Computed values

Within PBE+D3(BJ), ReMoS₄ (space group P3̄m1) is found to have an average DOS within approximately ±0.4 eV of the Fermi level of 0.454 states/eV per atom. Within DFT-r2SCAN, InCuSc2O4 (space group P-6m2) (remark: without LO-TO splitting) is found to have a highest-frequency Γ mode without LO–TO splitting of 717 cm-1. PtSnS₂Se₂ (space group P3m1) (-1.2% uniaxial strain along [1-100]) was studied in PW91, where its calculated direct band gap equals 1.198 eV. SnPbGe2 (space group Cm) was studied in PET-OMat-S (machine-learned potential), where its Hill-averaged shear modulus G_H equals 21.53 GPa, its Hill-averaged Young's modulus equals 54.75 GPa, its Poisson's ratio (Voigt–Reuss–Hill average) equals 0.271, its polycrystalline longitudinal sound velocity equals 3.334 km s⁻¹, its aggregate shear-wave velocity V_S equals 1.868 km s⁻¹ and its Debye temperature from elastic constants equals 195.6 K. Experimentally, unstrained ZnO (P63mc) has a highest zone-centre phonon of 551.7 cm⁻¹ (single crystal, 10 K, inelastic neutron scattering). Within DFT-PBE, zinc oxide (ZnO) (-1.6% uniaxial strain along [1-100]) (remark: without LO-TO splitting) is found to have a highest-frequency Γ mode without LO–TO splitting of 512 cm-1. Co₂RhW (space group P4/mmm) was studied in DFT-PBEsol, where its average volume per atom equals 12.2 Å³ per atom. Within r2SCAN+D3(BJ), CuRbTe (space group P4/nmm) (+1% biaxial strain in the (001) plane) (remark: without LO-TO splitting) is found to have a highest-frequency Γ mode without LO–TO splitting of 122 cm-1. ordered Ta₀.₅Nb₀.₅N (space group Fdd2) was studied in DFT-PBEsol, where its E_form equals -1.37 eV/atom. LuScO₃ (space group R3̄c) was studied in DFT-r2SCAN, where its E_form equals -3.60 eV/atom. aluminum nitride (AlN) (space group P6₃/mmc) (+1.5% uniaxial strain along [11-20], other dimensions held) was studied in MEAM (force field), where its strain energy per atom equals 2.954 meV atom⁻¹ and its applied uniaxial stress (σ > 0 for tension) equals 6.841 GPa. ZrHf₂O₆ (space group Immm) was studied in SevenNet-0 (machine-learned potential), where its average volume per atom equals 11.0 Å³ per atom. CSiO₄ (space group I4₁md) (+1.2% uniaxial strain along [110]) was studied in DFT-r2SCAN, where its harmonic mean of the directional hole effective masses equals 2.175 m_0, its strain energy per atom equals 0.381 meV atom⁻¹ and its applied uniaxial stress (σ > 0 for tension) equals 1.287 GPa.